Relaxed structures from a DFT study of interstitial Pd in SrTiO3 (Pm-3m)

They can include metastable forms and reference structures, such as a clean host or a free molecule. Learned potentials proposed many of the starting structures, and made any amorphous part.

A periodic cell (O36PdSr12Ti12, charge +2), relaxed in r2SCAN with forces of up to 0.16 eV/Å left:
61
Lattice="3.9067 7.8133 3.9067 3.9067 3.9067 -7.8133 -3.9067 7.8133 -3.9067" pbc="T T T"
Ti 1.957 9.695 -9.714
O 1.882 11.708 -9.723
Ti 1.96 13.715 -9.723
Sr -0.034 11.727 -7.869
Sr 3.862 7.748 -7.819
Sr 0.003 7.795 -7.787
O -1.905 9.758 -7.81
O 1.875 9.77 -7.833
O 1.987 13.69 -7.832
Sr 3.884 15.66 -7.817
O 3.903 9.667 -6.002
Ti 1.933 5.851 -5.874
O 3.905 5.881 -5.868
O 1.948 7.811 -5.899
Ti -1.98 9.827 -5.937
Ti 1.952 9.799 -5.892
O 2.062 11.72 -5.886
O 5.691 11.722 -5.902
O 0.006 13.533 -5.912
Ti 1.942 13.665 -5.871
Ti 5.803 13.679 -5.907
O 1.807 15.617 -5.851
O 3.862 17.516 -5.93
O 0.012 9.821 -5.809
O 3.865 13.803 -5.823
Sr 7.188 11.678 -3.954
Sr 0.015 3.956 -3.921
O 1.974 5.84 -3.908
Pd -1.966 7.801 -3.915
Sr 0.599 7.846 -3.88
Sr 3.966 7.805 -3.927
O 5.693 9.739 -3.911
O -2.004 9.805 -3.929
O 2.087 9.786 -3.918
Sr -0.006 11.672 -3.929
Sr 3.82 11.713 -3.918
O 1.883 13.651 -3.908
O 5.806 13.683 -3.922
O 1.866 3.889 -1.96
O 0.004 9.666 -2.043
Ti 5.833 9.717 -1.951
O -1.887 11.706 -1.965
O 1.852 11.726 -1.969
Ti 1.915 13.621 -2.018
O 3.878 13.643 -1.964
O 1.991 15.626 -2.014
O -1.902 3.912 -1.948
Ti 1.987 5.844 -1.937
O 0.006 5.923 -1.926
O 2.086 7.802 -1.928
Ti 1.984 9.79 -1.917
O 5.837 11.715 -1.931
O -0.038 13.764 -1.88
O 3.878 9.857 -1.825
O 2.029 5.831 -0.015
Sr 0 7.809 -0.044
Sr 3.88 7.807 0.016
O 1.841 9.798 -0.003
O 1.971 13.606 0.002
Ti 1.895 5.83 1.886
O 3.865 9.692 1.903

A periodic cell (O36PdSr12Ti12, charge +4, atomic moments summing to 1.7 μB), relaxed in r2SCAN with forces of up to 0.14 eV/Å left:
61
Lattice="3.9067 7.8133 3.9067 3.9067 3.9067 -7.8133 -3.9067 7.8133 -3.9067" pbc="T T T"
O 1.914 11.714 -9.803
O 1.958 5.844 -7.788
Sr 0.032 7.806 -7.819
O -1.942 9.759 -7.797
O 1.944 9.835 -7.794
Sr 0.034 11.696 -7.814
O 1.979 13.664 -7.798
Sr 3.921 18.908 -7.798
O 1.994 3.891 -5.872
O 2.004 7.799 -5.866
O 5.812 7.786 -5.905
Ti -1.843 9.754 -5.932
O 0.009 13.659 -5.853
Ti 5.784 13.65 -5.929
Ti 1.875 5.845 -5.758
O 3.918 5.843 -5.831
O 0.014 5.855 -5.849
O -1.971 7.795 -5.824
O 0.019 9.74 -5.844
Ti 1.963 9.794 -5.815
O 3.924 9.842 -5.822
O 1.94 11.723 -5.827
O 3.925 13.648 -5.849
Ti 1.925 13.658 -5.805
O 1.956 15.592 -5.813
O 3.923 17.479 -5.819
Sr -0.004 3.903 -3.878
O 1.973 5.837 -3.892
Sr -0.002 7.79 -3.873
Sr 3.931 7.82 -3.897
O -1.912 9.748 -3.897
O 5.852 9.657 -3.889
O 1.962 9.754 -3.898
Sr 0.008 11.726 -3.885
Sr 3.93 11.686 -3.902
O 1.976 13.655 -3.884
O 0.02 5.93 -1.964
Ti 1.998 5.889 -1.951
O 1.987 7.817 -1.968
Ti 2.013 9.754 -1.98
O 2.002 11.685 -1.954
O 0.017 13.561 -1.962
Ti 1.976 13.619 -1.969
O 0.026 1.936 -1.938
O -1.879 3.871 -1.886
O 1.945 3.89 -1.911
Ti -1.937 5.842 -1.939
O 3.932 9.75 -1.932
Ti 5.847 9.71 -1.928
Ti -1.843 9.753 -1.851
O 0.019 9.757 -1.926
Pd 0.022 1.939 0.022
Sr 0.013 4.499 0.009
O 1.995 5.933 0.014
Sr 3.913 7.778 0.018
Sr 0.012 7.855 0.011
O 1.97 9.742 0.02
Sr 0.02 11.647 0.02
O 1.994 13.574 0.014
Ti 1.969 5.841 1.967
O 2.037 7.799 2.03

A periodic cell (O36PdSr12Ti12), relaxed in r2SCAN with forces of up to 0.14 eV/Å left:
61
Lattice="3.9067 7.8133 3.9067 3.9067 3.9067 -7.8133 -3.9067 7.8133 -3.9067" pbc="T T T"
O 0.001 9.689 -9.685
O 2.012 7.796 -9.642
Sr 0.039 11.721 -7.852
Sr -0.014 7.854 -7.818
Sr 3.906 8.369 -7.801
O 2.026 9.904 -7.821
O 1.865 13.694 -7.808
Sr 3.876 18.941 -7.796
O 0.023 9.768 -6.06
Ti 1.99 5.84 -5.969
O 3.892 13.662 -6.041
O 1.969 7.808 -5.916
Ti -1.86 9.77 -5.85
Ti 2.014 13.665 -5.856
O 3.888 5.847 -5.772
O -1.952 7.788 -5.821
Ti 1.933 9.783 -5.803
O 3.897 9.805 -5.765
O 1.932 11.729 -5.823
O 0.006 13.664 -5.757
O 1.932 15.598 -5.759
O 5.907 11.705 -5.702
Ti 5.917 13.643 -5.707
O -0.003 5.824 -5.616
Sr 0.026 3.904 -3.852
O 2.037 5.807 -3.886
Sr 0.063 7.755 -3.894
Sr 3.933 7.786 -3.927
O 5.893 9.573 -3.892
O -1.488 9.744 -3.905
O 1.812 9.756 -3.914
Sr 3.894 11.633 -3.886
Sr 0.048 11.764 -3.886
O 2.088 13.639 -3.871
O 5.268 13.659 -3.873
O 0.005 5.902 -2.024
Ti 2.032 5.872 -2.01
O -1.993 7.818 -2.022
O 1.968 7.814 -2.007
Ti -1.858 9.746 -1.951
O 3.908 9.74 -2.013
O 1.972 11.674 -1.955
O 5.892 11.678 -2.047
O 0.004 13.599 -2.008
Ti 2.062 13.636 -1.962
O 1.936 3.905 -1.864
Ti -1.932 5.849 -1.937
Ti 1.985 9.745 -1.868
Ti 5.833 9.722 -1.904
O 0.018 9.754 -1.727
Pd 0.23 1.935 -0.015
O 1.913 6.001 0.035
Sr 0.055 7.866 0.046
O 2.037 9.724 0.029
O 5.81 9.807 0.002
Sr 0.058 11.628 0.05
O 1.887 13.531 0.035
Sr 3.923 7.775 0.052
O 1.905 3.891 1.843
O 3.914 9.744 1.851
Ti 1.987 5.817 1.957

A periodic cell (O36PdSr12Ti12, charge +1, atomic moments summing to 1 μB), relaxed in r2SCAN with forces of up to 0.13 eV/Å left:
61
Lattice="3.9067 7.8133 3.9067 3.9067 3.9067 -7.8133 -3.9067 7.8133 -3.9067" pbc="T T T"
O 1.887 11.71 -9.809
Pd 3.915 5.845 -7.801
Sr 0.042 7.812 -7.804
O -1.906 9.77 -7.801
O 1.965 9.836 -7.801
Sr 0.035 11.697 -7.819
O 1.995 13.683 -7.803
Sr 3.924 18.922 -7.793
O 1.977 7.814 -5.856
Ti -1.91 9.759 -5.859
O 0.01 9.761 -5.911
O 0.015 13.646 -5.86
O 3.928 13.664 -5.904
O 0.017 5.828 -5.783
Ti 1.953 5.845 -5.82
Ti 1.936 9.783 -5.807
O 3.914 9.834 -5.809
O 1.943 11.725 -5.84
O 5.932 11.702 -5.757
Ti 1.972 13.66 -5.842
O 1.928 15.591 -5.793
O 3.921 17.455 -5.829
O 3.911 5.859 -5.67
Sr 0.009 3.903 -3.864
O 1.929 5.814 -3.892
Sr 0.004 7.786 -3.879
Sr 3.937 7.816 -3.907
O 5.868 9.631 -3.894
O -1.751 9.737 -3.903
O 1.914 9.775 -3.894
Sr 0.005 11.722 -3.883
Sr 3.948 11.686 -3.894
O 2.016 13.638 -3.891
O 5.674 13.67 -3.882
O 0.011 5.949 -1.952
Ti 2.013 5.879 -1.973
O 2.001 7.816 -2.004
O 5.918 11.682 -1.989
O 0.018 13.575 -1.974
Ti 2.018 13.631 -1.972
O -1.862 3.882 -1.885
O 1.925 3.908 -1.89
Ti -1.928 5.839 -1.936
O 0.006 9.741 -1.883
Ti 5.852 9.724 -1.89
Ti -1.911 9.751 -1.92
Ti 1.984 9.754 -1.938
O 3.92 9.761 -1.932
O 1.982 11.682 -1.948
O 1.954 15.591 -1.922
Sr 0.028 4.484 0.019
O 1.979 5.967 0.009
Sr 3.921 7.778 0.04
Sr 0.016 7.883 0.017
O 1.939 9.724 0.018
Sr 0.03 11.617 0.017
O 1.974 13.565 0.018
O 3.931 9.736 1.789
O 1.907 3.894 1.873
Ti 1.979 5.841 1.978
Ti 1.954 9.744 1.955

A periodic cell (O36PdSr12Ti12, charge +3, atomic moments summing to 0.9 μB), relaxed in r2SCAN with forces of up to 0.24 eV/Å left:
61
Lattice="3.9067 7.8133 3.9067 3.9067 3.9067 -7.8133 -3.9067 7.8133 -3.9067" pbc="T T T"
O 1.887 11.716 -9.751
Ti 1.953 9.68 -9.706
Ti 1.967 13.738 -9.717
Sr 3.873 7.756 -7.822
O -1.914 9.751 -7.809
O 1.881 9.772 -7.835
Sr -0.032 11.731 -7.848
O 1.967 13.687 -7.833
Sr 3.888 15.657 -7.812
O 3.894 9.689 -5.983
Ti 1.937 5.854 -5.873
O 3.903 5.858 -5.877
O 1.966 7.808 -5.904
Ti -1.98 9.843 -5.941
Ti 1.954 9.8 -5.886
O 2.027 11.719 -5.883
O 5.713 11.718 -5.908
O 0.006 13.564 -5.886
Ti 1.941 13.668 -5.873
Ti 5.804 13.675 -5.908
O 3.868 13.771 -5.852
O 1.846 15.619 -5.856
O 3.869 17.55 -5.924
O 0.004 9.786 -5.816
Sr 7.201 11.686 -3.957
Sr 0.004 3.952 -3.92
O 1.984 5.838 -3.91
Pd -1.971 7.807 -3.915
Sr 0.585 7.836 -3.879
Sr 3.959 7.813 -3.913
O 5.715 9.734 -3.915
O -1.995 9.809 -3.923
O 2.067 9.79 -3.917
Sr -0.011 11.676 -3.932
Sr 3.822 11.708 -3.924
O 1.907 13.652 -3.908
O 5.797 13.682 -3.922
Sr 3.907 15.605 -3.896
O -1.919 3.907 -1.954
O 1.885 3.894 -1.968
O 0.001 9.684 -2.021
Ti 5.831 9.721 -1.951
O -1.913 11.711 -1.963
O 1.88 11.719 -1.964
Ti 1.91 13.6 -2.025
O 3.878 13.666 -1.956
O 1.987 15.62 -1.986
Ti 1.984 5.844 -1.933
O -0.005 5.921 -1.937
O 2.068 7.802 -1.923
Ti 1.985 9.777 -1.915
O 5.816 11.717 -1.931
O -0.033 13.745 -1.907
O 3.887 9.835 -1.849
O 2.004 5.826 -0.016
Sr 0.003 7.812 -0.026
Sr 3.876 7.805 0.003
O 1.87 9.791 -0.004
O 1.962 13.617 -0.002
Ti 1.894 5.837 1.89
O 3.877 9.694 1.918

A periodic cell (O36PdSr12Ti12, charge +1, atomic moments summing to 1 μB), relaxed in r2SCAN with forces of up to 0.29 eV/Å left:
61
Lattice="3.9067 7.8133 3.9067 3.9067 3.9067 -7.8133 -3.9067 7.8133 -3.9067" pbc="T T T"
O 1.806 11.711 -9.803
Ti 1.979 9.804 -9.723
Sr 3.874 7.814 -7.777
O 1.9 9.796 -7.804
Sr -0.037 11.744 -7.815
O 1.904 13.477 -7.806
Pd 1.918 15.621 -7.824
Sr 3.901 19.505 -7.8
Ti 1.899 5.829 -5.892
O -1.836 7.808 -5.923
O 1.749 7.81 -5.88
Ti -1.964 9.766 -5.852
Ti 1.904 9.796 -5.884
O -0.054 9.918 -5.883
O 5.705 11.724 -5.906
O 3.885 13.786 -5.887
O 3.894 17.45 -5.889
O 2.037 3.906 -5.824
O 3.855 5.982 -5.828
O 3.849 9.647 -5.83
O 2.03 11.711 -5.807
Ti 1.956 13.64 -5.829
O 1.84 15.62 -5.673
O 1.906 2.022 -3.905
Sr 0.059 3.912 -3.901
O 1.828 5.829 -3.897
O -1.886 5.891 -3.917
Sr -0.093 7.808 -3.896
Sr 3.301 7.797 -3.946
O -1.969 9.681 -3.912
O 1.825 9.759 -3.905
O 5.845 9.952 -3.915
Sr 0.004 11.716 -3.889
Sr 3.869 11.682 -3.909
O 1.905 13.627 -3.911
O 5.847 13.637 -3.914
Sr 3.903 15.626 -3.933
O 3.849 5.776 -1.979
Ti -1.977 9.749 -1.978
Ti 1.94 9.766 -1.95
O 3.883 9.815 -2.012
O 1.897 11.714 -1.982
O 3.884 13.541 -2.02
Ti 1.96 13.703 -1.988
O -1.809 3.898 -1.925
O 1.772 3.903 -1.889
Ti 1.92 5.827 -1.905
O -0.039 5.98 -1.886
O 1.94 7.819 -1.926
O -0.048 9.719 -1.891
Ti 5.854 9.786 -1.919
O -0.018 13.757 -1.926
O 1.935 5.911 0.007
Sr 0.005 7.848 0.003
Sr 3.871 7.813 -0.005
O 2.015 9.766 0
Sr 0.556 11.736 0.055
O 1.992 3.909 1.752
Ti 1.934 5.896 1.931
O 3.892 9.598 1.978
Ti 1.99 9.736 1.989

A periodic cell (O36PdSr12Ti12), relaxed in r2SCAN with forces of up to 0.34 eV/Å left:
61
Lattice="3.9067 7.8133 3.9067 3.9067 3.9067 -7.8133 -3.9067 7.8133 -3.9067" pbc="T T T"
Ti 1.888 9.782 -9.822
O 2.001 15.641 -9.698
O 1.879 11.71 -9.579
Sr 3.324 7.814 -7.843
O 1.793 9.698 -7.834
Sr -0.04 11.695 -7.793
Sr 3.822 11.729 -7.828
O 1.846 13.734 -7.833
O 3.877 5.93 -5.982
O 3.893 9.684 -6.007
O 2.009 11.718 -5.963
O 3.889 13.719 -6.031
Ti -1.973 9.69 -5.905
Ti 1.922 9.77 -5.878
Ti 5.801 13.601 -5.894
Ti 1.947 13.704 -5.937
O 3.875 17.552 -5.929
Ti 1.927 5.83 -5.794
O 1.862 7.824 -5.795
O -0.022 9.852 -5.784
O 1.917 15.622 -5.832
O -0.005 5.819 -5.736
O 5.802 11.743 -5.691
O 0.011 13.606 -5.745
Sr 3.889 7.823 -3.974
Sr 3.818 15.615 -3.976
O 1.974 1.993 -3.925
O 2.031 5.818 -3.921
O -2.003 6.045 -3.922
Sr 0.04 7.785 -3.91
O -1.965 9.323 -3.913
O 5.817 9.728 -3.936
O 2.071 9.861 -3.944
Sr 3.983 11.709 -3.912
Sr 7.734 11.693 -3.946
Sr 0.552 11.773 -3.897
O 2.139 13.61 -3.926
O 5.673 13.751 -3.935
O 2.002 7.841 -2.19
O 1.993 15.611 -2.163
O 1.883 3.93 -2.099
O 0.004 13.694 -2.06
Ti -1.989 9.687 -1.999
O -0.005 9.732 -1.978
Ti 5.839 9.763 -2.033
O 5.883 11.726 -2.033
Ti 1.937 5.833 -1.859
O -0.023 5.9 -1.94
Ti 1.971 9.688 -1.942
O 3.922 9.802 -1.941
Ti 1.987 13.686 -1.947
O 1.952 11.738 -1.845
Sr -0.014 11.726 -0.07
Pd 1.939 3.696 -0.046
O 1.935 6.461 -0.028
Sr 3.957 7.829 -0.042
O 1.989 9.631 -0.035
Sr 3.89 11.688 0.008
Ti 1.934 5.83 1.803
O 1.938 11.741 1.803
O 3.887 9.746 1.981

A periodic cell (O36PdSr12Ti12, charge +1, atomic moments summing to 1 μB), relaxed in r2SCAN:
61
Lattice="3.9067 7.8133 3.9067 3.9067 3.9067 -7.8133 -3.9067 7.8133 -3.9067" pbc="T T T"
Sr 0.017 11.74 -11.695
Ti 1.951 9.787 -9.768
O 0.014 9.892 -9.759
Ti 1.997 13.636 -9.714
O 1.934 15.61 -9.534
Sr 3.347 7.788 -7.819
O 1.892 9.754 -7.78
Sr 0.058 11.703 -7.766
Sr 3.923 11.668 -7.784
O 1.978 13.6 -7.788
Ti -1.922 9.739 -5.855
O 3.952 9.767 -5.894
O 3.952 13.563 -5.892
Ti 2.01 13.693 -5.872
O 2.111 15.612 -5.9
Ti 1.971 5.82 -5.783
O 3.925 5.79 -5.846
O 0.029 5.946 -5.753
O 1.977 7.808 -5.806
O 0.022 9.744 -5.756
Ti 1.993 9.757 -5.83
Ti 5.907 9.769 -5.799
O 2 11.7 -5.847
O 0.056 13.714 -5.805
O 5.742 15.618 -5.847
O 1.864 3.896 -5.749
O -1.941 5.879 -3.867
O 2.002 5.912 -3.863
Sr 0.059 7.845 -3.869
Sr 3.923 7.807 -3.892
O -1.938 9.576 -3.865
O 2.087 9.751 -3.87
O 5.874 9.838 -3.868
Sr 4.024 11.718 -3.876
O 5.801 13.627 -3.856
O 2.088 13.697 -3.881
Sr 3.861 15.606 -3.878
O 2.011 17.48 -3.875
Sr 0.016 3.895 -3.846
Sr 0.638 11.726 -3.829
O 2.033 3.897 -2.127
O 1.902 7.803 -1.958
O 0.015 2.043 -1.891
O 0.014 5.756 -1.89
Ti 1.982 5.875 -1.944
O -1.828 7.801 -1.878
O 3.963 9.616 -1.891
Ti 2.032 9.724 -1.889
O 0.055 9.849 -1.948
Ti 5.898 9.758 -1.919
O 2.144 11.704 -1.891
O 0.053 13.555 -1.944
Ti 2.031 13.699 -1.888
O 1.901 15.612 -1.946
Pd 1.994 3.892 0.022
O 2.009 6.024 0.028
Sr 3.965 7.768 0.041
O 2.01 9.721 0.031
Sr 0.054 11.707 0.006
O 2.076 7.8 2.022
Ti 1.953 9.72 1.951

A periodic cell (O36PdSr12Ti12), relaxed in r2SCAN with forces of up to 0.33 eV/Å left:
61
Lattice="3.9067 7.8133 3.9067 3.9067 3.9067 -7.8133 -3.9067 7.8133 -3.9067" pbc="T T T"
O 1.87 11.689 -9.811
O 0.007 9.794 -9.707
Ti 1.974 13.743 -9.716
O 2.092 5.788 -7.788
O 2.099 9.838 -7.795
Sr 0.05 11.698 -7.788
O 2.043 13.588 -7.781
Sr 3.903 7.783 -7.718
Sr 3.928 15.636 -7.719
Sr 3.92 11.71 -7.221
O 0.014 9.651 -5.985
O 2.036 7.799 -5.912
Ti -1.986 9.83 -5.867
O 2.014 15.604 -5.885
Ti 2.005 5.815 -5.844
O 3.905 5.777 -5.756
O 5.649 7.811 -5.775
Ti 1.946 9.746 -5.819
Ti 5.895 9.739 -5.786
O 1.863 11.693 -5.766
Ti 1.869 13.686 -5.818
Ti 5.877 13.733 -5.796
O 5.669 15.588 -5.787
O 3.905 9.827 -5.678
O 3.913 13.58 -5.67
Sr -0.032 7.749 -4.452
Sr 3.886 15.623 -3.975
O -1.873 5.813 -3.908
O 1.823 5.912 -3.908
Sr -3.855 7.8 -3.876
Sr 3.861 7.817 -3.858
O 1.841 9.663 -3.883
O -1.933 9.786 -3.899
O 5.919 9.786 -3.866
Sr -0.021 11.737 -3.938
O 1.818 13.707 -3.897
Sr 3.96 11.721 -3.807
O 3.908 13.721 -2.125
O 0.013 2.083 -1.968
O 2.174 3.864 -2.003
O 3.901 5.897 -2.012
O 3.904 9.706 -1.983
O 2.146 11.72 -1.998
Ti 1.923 13.648 -1.976
O 0.009 5.238 -1.936
Ti -1.821 5.875 -1.923
Ti 1.838 5.871 -1.928
O 2.072 7.775 -1.874
Pd 0.025 8.007 -1.933
Ti 1.977 9.83 -1.926
Ti 5.917 9.754 -1.919
O -0.011 10.196 -1.929
O 5.805 11.709 -1.898
O -0.005 13.467 -1.9
O 1.818 15.59 -1.937
O 1.906 5.806 0.029
Sr 3.876 7.837 0.023
O 5.817 9.707 -0.004
O 1.912 9.779 0.025
Sr 3.926 11.678 -0.049
O 2.089 7.777 1.974

A periodic cell (O36PdSr12Ti12), relaxed in r2SCAN with forces of up to 0.29 eV/Å left:
61
Lattice="3.9067 7.8133 3.9067 3.9067 3.9067 -7.8133 -3.9067 7.8133 -3.9067" pbc="T T T"
O 2.032 7.791 -9.657
O 1.886 11.756 -9.486
Sr 3.886 7.771 -7.825
O 1.847 9.719 -7.818
O -1.882 9.874 -7.824
Sr -0.04 11.722 -7.818
O 1.966 13.8 -7.807
Sr 3.848 15.634 -7.846
O 3.901 9.676 -6.005
O 3.873 17.537 -5.953
O 1.936 3.928 -5.853
Ti 1.924 5.867 -5.863
O 3.889 5.888 -5.885
O 1.934 7.807 -5.892
Ti -1.965 9.714 -5.858
Ti 5.814 9.72 -5.891
Ti 1.966 9.797 -5.928
O 2.056 11.725 -5.94
O 5.705 11.733 -5.899
O 0.001 13.56 -5.905
Ti 1.932 13.678 -5.888
Ti 5.808 13.715 -5.894
O 0.012 9.816 -5.772
O 3.873 13.802 -5.849
O 1.821 15.652 -5.794
Pd -1.955 7.486 -3.96
Sr 7.254 11.728 -3.952
Sr 0.044 3.909 -3.88
O 1.966 5.871 -3.916
Sr 3.974 7.805 -3.924
Sr 0.537 7.885 -3.87
O 2.102 9.774 -3.934
O 5.704 9.769 -3.914
O -2 9.955 -3.909
Sr -0.031 11.682 -3.919
Sr 3.819 11.725 -3.928
O 1.897 13.604 -3.935
O 5.784 13.669 -3.907
Sr 3.912 15.62 -3.918
O 1.987 15.67 -2.258
O 1.834 11.7 -2.085
O 1.854 3.922 -1.986
Ti -1.964 5.832 -1.964
Ti -1.969 9.713 -1.968
O 0.004 9.664 -2.033
Ti 1.924 13.628 -2.005
O 3.866 13.646 -1.953
Ti 1.967 5.807 -1.931
O -0.006 5.96 -1.933
O 2.082 7.825 -1.933
Ti 5.829 9.748 -1.902
Ti 1.984 9.802 -1.931
O -1.884 11.736 -1.933
O -0.028 13.776 -1.889
O 3.887 9.876 -1.834
O 2.018 5.849 -0.018
Sr 0.011 7.822 -0.032
Sr 3.871 7.796 0.014
O 1.872 9.845 -0.005
O 1.965 13.267 0.003
O 3.879 9.672 1.929

A periodic cell (O78PdSr26Ti26, charge +2), relaxed in r2SCAN:
131
Lattice="11.72 3.9067 0 0 11.72 -3.9067 3.9067 0 11.72" pbc="T T T"
Ti 9.779 9.755 -1.954
O 11.704 13.662 -2.001
O 1.986 7.817 -1.937
O 5.803 7.812 -1.935
Ti 1.964 9.706 -1.883
Ti 5.902 9.737 -1.926
O 7.831 9.692 -1.942
O 3.914 9.819 -1.946
O 11.726 9.804 -1.936
O 1.916 11.721 -1.898
O 5.963 11.712 -1.921
O 9.725 11.712 -1.946
Ti 9.749 13.641 -1.915
O 7.812 13.702 -1.851
O 1.926 2.009 -0.003
Sr 3.923 3.898 0.005
Sr 7.724 3.917 0.005
Sr 11.104 3.897 -0.01
O 1.972 5.844 -0.006
O 5.851 5.849 0.002
O 9.701 5.895 -0.001
Sr 3.923 7.795 0.02
Sr 7.817 7.8 0.011
Sr 11.692 7.801 0.004
O 1.92 9.765 -0.003
O 5.887 9.76 0.008
O 9.758 9.759 0.004
Sr 3.927 11.721 -0.014
Sr 7.82 11.71 0.008
Sr 11.703 11.703 0.017
O 9.816 13.655 0.012
O 3.921 1.901 1.9
Ti 1.948 5.89 1.945
O 1.931 7.815 1.937
O 11.724 9.738 1.934
O 3.905 9.751 1.914
Ti 5.857 9.77 1.934
Ti 9.762 9.77 1.946
O 1.973 11.722 1.945
O 7.81 13.653 1.916
Ti 1.96 2.028 2.018
Ti 5.893 1.988 1.989
O 1.984 3.904 1.957
O 5.842 3.909 1.964
O 9.72 3.913 1.996
O 3.904 5.88 1.961
Ti 5.852 5.879 1.964
O 7.794 5.867 1.967
Ti 9.738 5.891 1.989
O 11.71 5.877 1.96
O 5.865 7.818 1.959
O 9.74 7.819 1.96
Ti 1.952 9.781 1.969
O 7.809 9.785 1.982
O 5.841 11.719 1.96
O 9.789 11.717 1.967
Ti 9.768 13.675 1.953
O 11.724 13.696 1.991
O 1.988 1.959 3.902
O 5.808 1.964 3.918
Sr 3.919 3.929 3.917
Sr 7.825 3.92 3.913
Sr 11.694 3.911 3.896
O 1.953 5.862 3.896
O 5.861 5.857 3.916
O 9.744 5.877 3.913
Sr 3.896 7.791 3.891
Sr 7.819 7.802 3.9
Sr 11.714 7.825 3.911
O 5.827 9.761 3.909
O 9.79 9.752 3.9
Sr 3.889 11.719 3.917
Sr 7.84 11.717 3.915
Sr 11.711 11.708 3.9
O 9.718 13.694 3.894
O 13.727 13.664 3.894
Ti 5.862 1.938 5.842
O 9.745 3.911 5.847
O 11.725 5.844 5.83
Ti 5.855 9.692 5.79
Ti 9.796 9.735 5.821
Ti 13.684 9.748 5.847
O 11.741 9.761 5.845
O 5.898 11.72 5.803
O 9.815 11.716 5.817
O 13.694 11.719 5.849
O 11.723 13.647 5.757
Ti 13.645 13.64 5.821
Ti 9.787 13.705 5.817
O 3.909 1.97 5.896
O 5.883 3.906 5.876
O 3.911 5.841 5.85
Ti 5.865 5.829 5.866
O 7.81 5.89 5.877
Ti 9.771 5.857 5.866
Ti 13.679 5.857 5.872
O 5.83 7.817 5.853
O 9.794 7.809 5.853
O 13.671 7.81 5.851
O 3.894 9.82 5.913
O 7.825 9.752 5.853
O 5.891 1.955 7.815
Sr 3.893 3.926 7.792
Sr 7.829 3.925 7.796
Sr 11.717 3.92 7.803
O 5.842 5.879 7.818
O 9.775 5.868 7.808
O 13.649 5.869 7.803
Sr 3.892 7.823 7.807
Sr 7.843 7.827 7.808
Sr 11.718 7.826 7.799
O 5.887 9.709 7.815
O 9.834 9.735 7.814
O 13.685 9.778 7.81
Pd 5.861 11.719 7.812
Sr 8.43 11.733 7.821
Sr 11.812 11.711 7.803
O 9.889 13.696 7.811
O 13.552 13.652 7.815
Ti 5.851 2.017 9.695
O 5.827 3.905 9.75
O 13.572 3.916 9.733
O 7.808 5.823 9.749
Ti 13.636 5.891 9.735
O 13.731 7.816 9.748
O 3.898 1.903 9.76
O 7.828 1.966 9.813
O 9.809 3.915 9.759
Ti 5.861 5.863 9.767
Ti 9.756 5.871 9.765
O 11.703 5.936 9.754
